Compound	Space group	Case	Functional	Remark	Result	measured
sillimanite (Al₂SiO₅)	No. 62	Bi-for-Al substitution (4-fold site), substituted fraction x = 1/16	HSE06	-	theoretical widest gap near the Fermi level 5.002 eV; theoretical gap between filled and empty levels 5.002 eV	undoped Al2SiO5 (Pnma): band gap = 9.1 eV (single crystal, XPS valence edge plus core-level electron energy loss onset)
ordered Sc0.5Ga0.125Al0.375N	Cm, no. 8	-	r²SCAN+SOC	-	theoretical widest gap near the Fermi level 3.000 eV; theoretical gap between filled and empty levels 3.000 eV	-
TeAs2	P-3m1	Sb substituting for As (site 3 of 3), 1 in 42	r²SCAN50	doubtful	theoretical widest gap near the Fermi level 1.289 eV; theoretical gap between filled and empty levels 1.289 eV	-
RbSc5Te8	C2/m	-	rVV10	-	theoretical widest gap near the Fermi level 0.326 eV; theoretical gap between filled and empty levels 0.326 eV	-
Rb2OsO2F4	C2/m, no. 12	neutral vacant fluorine site (VF), 36-atom cell	HSE06	-	theoretical widest gap near the Fermi level 1.296 eV; theoretical gap between filled and empty levels 1.210 eV; net spin moment of the cell 1 μB; largest spin moment on one atom 0.430 μB	-
Al2Ge2O7	P21/m	-	SOGGA11-X	-	theoretical widest gap near the Fermi level 7.182 eV; theoretical gap between filled and empty levels 7.182 eV	-
NaICl2	P63/mmc	-	LDA	-	theoretical widest gap near the Fermi level 1.094 eV; theoretical gap between filled and empty levels 1.094 eV	-
HfAuN	R-3m, no. 166	-	HSE06	-	theoretical widest gap near the Fermi level 0.278 eV; theoretical gap between filled and empty levels 0.278 eV	-
ordered ZnS0.375Se0.625	R3m, no. 160	neutral vacant selenium site (VSe) (site 4 of 5), 48-atom cell	r²SCAN+rVV10	-	theoretical widest gap near the Fermi level 1.780 eV; theoretical gap between filled and empty levels 1.780 eV	-
ScAgTe2	R3m	-	HSE06	-	theoretical widest gap near the Fermi level 1.010 eV; theoretical gap between filled and empty levels 1.010 eV	-
B5P2As2Sb	R3m, no. 160	-	r²SCANh	-	theoretical widest gap near the Fermi level 0.936 eV; theoretical gap between filled and empty levels 0.936 eV	-
Y3Sc3In2N8	R-3m	-	sX-LDA	-	theoretical widest gap near the Fermi level 1.254 eV; theoretical gap between filled and empty levels 1.254 eV	-